DFT results

formula, symmetry, system, functional, remark, result, lab value
C14 Mn₂Ti, -, +1% equibiaxial strain in (0001), revPBE, -, DOS within ~0.4 eV of EF 1.349 states/eV per atom, -
anatase-type ZrO₂, I4₁/amd, -, GGA-PBE, -, computed minimum vertical band gap 4.120 eV, "ZrO2 (monoclinic, P21/c): smallest direct gap = 5.3 eV (electron energy loss spectroscopy)"
Hf3TiO8, C222, -1% biaxial strain in the (001) plane, GGA-PBE, -, lattice parameter a 5.531 Å; lattice constant b 10.29 Å; unit cell dimension c 5.659 Å; ρ 7.333 g cm⁻³; average nearest-neighbor distance 2.015 Å; distance from titanium to the closest atom in its first coordination shell 1.972 Å, -
Sn₃Zr₃N₈, P6̄, -, GGA-PBE, -, ρ 5.059 g cm⁻³; average nearest-neighbor distance 2.059 Å; lattice parameter a 8.963 Å; unit cell dimension c 3.500 Å; Zr-site bond length averaged over the 4 nearest neighbours 2.068 Å, -
SiO₂, C2, under uniaxial strain of -3% in the [010] direction, PBE+D3(BJ), -, direction-averaged hole mass mh (harmonic mean) 4.553 m_e, -
AlGaP2, P-4m2, -2.25% uniaxial strain along [110], rSCAN, -, volume 20.4 Å³/atom, -
ordered InTe₀.₆S₀.₄, I4/mmm, -, GGA-PBEsol, -, lattice parameter a 4.230 Å; unit cell dimension c 29.69 Å; ρ 6.383 g cm⁻³; average nearest-neighbor distance 2.844 Å; distance from indium to the closest atom in its first coordination shell 2.652 Å, -
BiSrSe₂F, -, freestanding sheet, DFT-LDA, doubtful: it includes the strain energy of another functional's geometry, formation energy from the elements -1.79 eV per atom, -
Ta₃Si₃C₄Ge₂, P3m1, under 20 GPa, GGA-PBE, -, lattice parameter a 3.059 Å; unit cell dimension c 19.37 Å; ρ 8.679 g cm⁻³; average nearest-neighbor distance 2.020 Å; d_avg (Ta site to first-shell neighbours) 2.508 Å, -
GeBi₄Te₇, P3̄m1, under uniaxial strain of +1.2% in the [112̄0] direction, rev-vdW-DF2, -, direction-averaged hole mass mh (harmonic mean) 0.082 m_e; strain energy Es 0.707 meV/atom; uniaxial stress (tension positive) 0.592 GPa, -
SnZrHf₂O₈, P1, under uniaxial strain of +0.8% in the [001] direction, r2SCAN meta-GGA, -, CBM effective mass 1.36 m_e, -
MoWS₂Se₂, Pm, -, HSEsol, -, computed minimum vertical band gap 1.685 eV, "MoWS2Se2 (alloy, P63/mmc): optical gap = 1.74 eV (nanostructure, UV-Vis absorbance)"
MoReS₄, P6̄m2, -, DFT-LDA, -, computed band gap Eg 0.00 eV, -
AuAg9InSb, Pm, -, MACE-MPA-0 (machine-learned potential), -, lowest Γ-point phonon frequency excluding acoustic modes (imaginary reported as negative) 37.61 1/cm, -
RbFe2Bi2, I4/mmm, no spin, r2SCAN meta-GGA, doubtful: it includes the strain energy of another functional's geometry, energy relative to the ferromagnetically initialized state 1021 meV per Fe atom, -
Zn₃Cd₄BeO₈, Pm, -, DFT-LDA, -, ρ 6.524 g cm⁻³; average nearest-neighbor distance 1.911 Å; lattice parameter a 5.770 Å; lattice constant b 3.226 Å; unit cell dimension c 10.71 Å; lattice angle β of the conventional cell 91.26 deg, -